DFT results

GeCl4 (C2/c) by r2SCAN+D3(BJ) => atomic volume 28.5 Å3/atom [experiment: GeCl4 (P21/c): volume 29.76 Å³/atom (193 K, diffraction)]